| Compound | Symmetry | System | Method | Remark | Result | experiment |
|---|---|---|---|---|---|---|
| Nb3Mo2Cu | P4/mmm | - | r2SCAN-L | - | atomic volume 16 Å3/atom | - |
| W2Co3Ag3 | Amm2 | under +2.25% shear between [100] and [001] | TM | - | D(E) averaged from about 0.2 eV below to about 0.2 eV above EF 1.023 states/eV per atom | - |
| CrTe5 | Cmcm | - | BEEF-vdW | - | enthalpy of formation 0.0 eV atom⁻¹ | - |
| TaWIrRh5 | Amm2 | - | r2SCAN | - | elastic Debye temperature θD 437.7 K | - |
| Mn | P63/mmc | - | MS0 | - | atomic volume 10 Å3/atom | Mn (I-43m): volume = 12.21 Å³/atom (298 K, diffraction) |
| SnPt3S8 | C2/m | ε_biax = -1.2% in the (100) plane | LDA | - | calculated Eg 0.8 eV | - |
| Ca3HfTiO7 | I4mm | pressurized to 4 GPa | r2SCAN | - | cell parameter a 3.941 angstrom; lattice constant c 19.59 angstrom; density 5.005 g/cc; average nearest-neighbour interatomic distance 2.057 angstrom; smallest first-neighbour distance of calcium 2.187 angstrom; longest Ca bond length in the first coordination shell 2.869 angstrom | - |
| HfTi2Cr2N5 | R3m | R3m chemical order, 30% hetero-pairs | r2SCAN | not the ground state; doubtful | enthalpy of formation -1.4 eV atom⁻¹ | - |
| K2PdHg2Cl8 | C2/m | - | SCAN+rVV10 | doubtful | electron effective mass m* 1.62 mₑ | - |
| Sc8C4S2TeSe | Imm2 | - | HSE06 | doubtful: it includes the strain energy of another functional's geometry | enthalpy of formation -1.4 eV atom⁻¹ | - |
| PbGeSi | P-3m1 | - | SevenNet-l3i5 (machine-learned potential) | - | enthalpy of formation 0.1 eV atom⁻¹ | - |
| Au2Ga2S3Se | R3m | - | rev-vdW-DF2 | - | calculated Eg 0.0 eV | - |
| Y5Ge2O12 | C2/m | uniaxial strain ε = -2.4% along [100] | MACE-MPA-0 (machine-learned potential) | - | E(ε) − E(0) 4.283 meV atom⁻¹; applied uniaxial stress (σ > 0 for tension) -4.250 GPa | - |
| RbAg3F6 | Cmmm | - | SOGGA | - | D(E) averaged from about 0.2 eV below to about 0.2 eV above EF 0.413 states/eV per atom | - |
| Os4Au5 | I4/mmm | - | PET-OMat-S (machine-learned potential) | - | softest optical mode frequency at q = 0 (negative if unstable) 62.15 1/cm | - |
| Sr4Zn3Ga | Pmm2 | - | HSE06 | - | bulk modulus B0 25 GPa | - |
| orthorhombic Ba2In2O5 | - | ε_biax = -0.5% in the (001) plane | r2SCAN | - | atomic volume 17 Å3/atom | unstrained Ba2In2O5 (Ima2): volume = 16.97 Å³/atom (diffraction) |
| C18H16Cl2N4Pd | P-1 | - | r2SCAN | doubtful | mh* (harmonic average over directions) 8.103 mₑ | - |
| chalcopyrite CdGeAs2 | I-42d | - | SCAN0 | - | calculated Eg^dir 1.286 eV | band gap = 0.53 eV (0 K) |
| HfRh | P4/mmm | - | PBEsol | - | density 13.77 g/cc; average nearest-neighbour interatomic distance 2.807 angstrom; cell parameter a 3.165 angstrom; lattice constant c 3.389 angstrom; mean Hf-site bond distance (CN = 12) 2.926 angstrom | - |
| HfFe2Al | Pm-3m | - | TM | doubtful | spin polarization ratio near the Fermi energy -8.69 % | - |
| Hf2ZrTiSe8 | P2 | +1.6% biaxial strain in the (100) plane | r2SCAN+D3(BJ) | - | longest Ti bond length in the first coordination shell 2.602 angstrom; strain component in the direction normal to (100) -0.761 % | - |
| LaPb | Pm-3m | same cell size and shape as LaIn | HSEsol+SOC | - | calculated Eg 0.0 eV | - |
| S | P21/c | (100) in-plane biaxial strain of -3.6%, no out-of-plane cell relaxation | r2SCAN+D3(BJ) | doubtful | E(ε) − E(0) 7.146 meV atom⁻¹ | - |